DFT results

Compound, Space group, System, expt., Method, Remark, Computed direct band gap [eV]
Ti2GeO6, C222, -, -, GW (G0W0 from PBEsol), -, 6.201
wurtzite silicon carbide, -, -1.5% uniaxial deformation along [11-20], "unstrained SiC (cubic, F-43m): smallest direct gap 6.0 eV (300 K)", DFT-PBEsol, -, 3.885
GaSiTaO6, P4_2nm, at p = 7.5 GPa, -, TPSS, -, 2.509
TlInSeTe, Ima2, "+2% biaxial strain in the (010) plane, other dimensions held", -, HSE06@PBE, -, 0.909
GaAlBN3, P3m1, at 12 GPa, -, DFT-HSE06, -, 5.102
Sr2ZrPbO6, P4/mmm, -, -, DFT-PBE, -, 1.018
Ge3Si3N8, Cc, -, -, DFT-HSE06, -, 4.671
sulfur, P3_221, (0001) plane strained biaxially by +0.75%, -, rev-vdW-DF2, -, 1.964
hexagonal boron nitride, -, (0001) plane strained biaxially by -2%, "BN (hexagonal (layered), P63/mmc): smallest direct gap 6.42 eV (film, 300 K, photocurrent excitation spectroscopy)", GW (G0W0 from LDA), -, 5.169
tausonite (STO), -, -, "smallest direct gap 3.75 eV (cubic perovskite, Γ-Γ)", DFT-PBE, -, 2.208
SnSiO4, Cc, -, -, DFT-PBE, -, 2.886
Cd2TiSnO6, R3, -, -, HSEsol, -, 3.839
SrMgS2, P4/mmm, -, -, GW (G0W0 from LDA), -, 2.863
Ge4SSe3, Pm, -, -, DFT-r2SCAN, -, 1.190
Ba2ZrTiO6, P4/mmm, +0.75% uniaxial deformation along [110], -, revPBE, -, 2.038
KLiHI, P4mm, "(100) plane strained biaxially by +3%, remaining dimensions unchanged", -, DFT-PBE, -, 3.704
InGaS2, P-6m2, -, -, PBEsol+D3(BJ), -, 0.920
RuSi, P213, on the lattice of CoSi, -, DFT-PBE, -, 0.279
CdZnSe2, P3m1, [1-100]–[0001] shear strain: +1.5%, "unstrained CdZnSe2 (alloy, F-43m): band gap 2.1 eV (experimental value quoted from Adachi's 2009 compilation)", HSE06@PBE, -, 1.611
InGaScAlSe6, Cm, -, -, DFT-PBEsol, -, 0.583
GeBiSbTe4, -, "free-standing 2D crystal, in-plane εxx = εyy = +0.5%", -, DFT-PBE, -, 0.537
Y2ScAlN4, R3m, -, -, WC, -, 1.073
β-gallium selenide, P6_3/mmc, at p = 1.5 GPa, "GaSe (P63/mmc) at ambient pressure: smallest direct gap 1.97 eV (powder, diffuse reflectance)", HSE06@PBE, -, 1.653
Bi3SbS3Te3, R3m, -, -, DFT-r2SCAN, "doubtful: the k-points may have missed a band edge, or a crossing of bands", 0.584
In5P4As, R3m, "+3% biaxial strain in the (0001) plane, other dimensions held", -, DFT-PBE, doubtful: the gap is so narrow that the bands may be crossed or inverted, 0.046
beta-HGaO2, Pmn2_1, -, "HGaO2 (α, orthorhombic, Pnma): optical gap 5.27 eV (direct allowed, sol-gel film on quartz annealed at 300 C, UV-VIS absorption)", GW (G0W0 from PBE), -, 5.403
1T-SnSSe, -, -, -, DFT (LDA), -, 0.995
Ge11Si, Cm, (010) plane strained biaxially by -0.5%, -, optB86b-vdW, doubtful: the gap is so narrow that the bands may be crossed or inverted, 0.097
GaAl2Sb3, P3m1, at 2 GPa, -, GW (G0W0 from PBE), -, 1.183
InGaAs2, P3m1, (0001) plane strained biaxially by -0.8%, "unstrained Ga0.5In0.5As (alloy, F-43m): band gap 0.81 eV", PBE0, -, 1.031
GaBAs2, R3m, at 3 GPa, -, PW91, -, 0.235
spinel Sn3N4, Fd-3m, -, "band gap 1.6 eV (γ, spinel, direct, approximate)", HSE06@PBE, -, 1.552